Calculated properties

* α-PbO2-type germanium oxide: HSE06 elastic modulus E at the HSE06 level 378 GPa, G_HSE06 149 GPa, K_0 267 GPa [observed: bulk modulus = 256 GPa (powder, diamond-anvil X-ray diffraction); GeO2 (amorphous): Young's modulus = 43.1 GPa; GeO2 (rutile structure, P42/mnm): shear modulus = 150.8 GPa (298 K, isotropic average)]
* AlV2B2O8 (P21/c): HSE06 elastic modulus E at the HSE06 level 279 GPa, G_HSE06 110 GPa, K_0 196 GPa
* Be4Ni3Al5O16 (P1): HSE06 elastic modulus E at the HSE06 level 346 GPa, shear modulus G 139.4 GPa, bulk modulus calculated with the HSE06 hybrid functional 221 GPa
* zinc orthosilicate phase III: HSE06 elastic modulus E at the HSE06 level 106 GPa, G_HSE06 41 GPa, K_0 91 GPa
* Lu2CuO4 (I4/mmm): HSE06 elastic modulus E at the HSE06 level 168 GPa, shear modulus G 63 GPa, K_0 167 GPa, modulus of rigidity for the most compliant shear plane and direction 19.8 GPa, k_min 1.100 W/m-K
* NiAlBO4 (Pnma): HSE06 elastic modulus E at the HSE06 level 307 GPa, shear modulus G 123.4 GPa, bulk modulus calculated with the HSE06 hybrid functional 201 GPa
* Al6TaV3O16 (P-1): HSE06 elastic modulus E at the HSE06 level 240 GPa, G_HSE06 94 GPa, K_0 181 GPa
* TiTa3WB5O20 (Imm2): HSE06 elastic modulus E at the HSE06 level 437 GPa, G_HSE06 174 GPa, K_0 299 GPa
* B3P3N8 (Cc): HSE06 elastic modulus E at the HSE06 level 516 GPa, shear modulus G 213.7 GPa, K_0 294 GPa
* AgPN2 (I-42d): HSE06 elastic modulus E at the HSE06 level 243 GPa, shear modulus G 93.8 GPa, K_0 196 GPa
* β-TaON (P21/c): HSE06 elastic modulus E at the HSE06 level 378 GPa, G_HSE06 147 GPa, bulk modulus calculated with the HSE06 hybrid functional 299 GPa, Z_ac 73.8 MRayl
* W5O2N6 (P63/mmc): HSE06 elastic modulus E at the HSE06 level 444 GPa, G_HSE06 182 GPa, bulk modulus calculated with the HSE06 hybrid functional 262 GPa, Z_ac 78.5 MRayl